At the r2SCAN meta-GGA level, Ca3SnF2 [Cmcm] (-0.8% biaxial strain in the (001) plane) shows a theoretical electronic band gap of 1.2 eV. At the DFT-LDA level, ordered Sn0.75Ge0.25 [Fm-3m, cubic] shows a theoretical electronic band gap of 0.0 eV. At the HSE06 hybrid DFT level, Pd3Cu2Ge [Cmmm] shows a theoretical electronic band gap of 0.0 eV. According to HSE06+D3(BJ), GeInSbSe [P3m1, trigonal] has a theoretical electronic band gap of 0.4 eV. According to DFT-LDA, RbScO2 [P63/mmc, hexagonal] has a theoretical electronic band gap of 3.2 eV. At the HSE06 hybrid DFT level, Ge2SiC [Pmm2, orthorhombic] shows a theoretical electronic band gap of 0.0 eV. According to DFT (PBEsol), ZrPd2Cu [I4/mmm, tetragonal] has a theoretical electronic band gap of 0.0 eV. According to M06-SX, Cd3SnSe2Te2 [Fmm2, orthorhombic] has a theoretical electronic band gap of 0.0 eV. At the rev-vdW-DF2 level, Ca2ZnO3 [Cmc21, orthorhombic] shows a theoretical electronic band gap of 2.5 eV. At the HSE06 hybrid DFT level, Ti2Zr2N [P4/mmm, tetragonal] shows a theoretical electronic band gap of 0.0 eV. According to PBE0, Mn3V2O8 [P-1, triclinic] has a theoretical electronic band gap of 2.8 eV. At the HSE06 hybrid DFT level, Bi3GaO [Pm-3m] shows a theoretical electronic band gap of 0.0 eV. According to TM, beta-Cu2HgI4 (+1.5% strain applied along the [001] axis) has a theoretical electronic band gap of 0.8 eV. Experimentally, Cu2HgI4 (I-42m) has a band gap of 1.96 eV (film, optical measurement). At the HSE06 hybrid DFT level, Nb2PtCu [I4/mmm, tetragonal] shows a theoretical electronic band gap of 0.0 eV. According to HSE06 hybrid DFT, half-Heusler NbCoGe has a theoretical electronic band gap of 1.6 eV. According to MS-PBEl, PdPtS2 [Pmmm, orthorhombic] has a theoretical electronic band gap of 0.2 eV.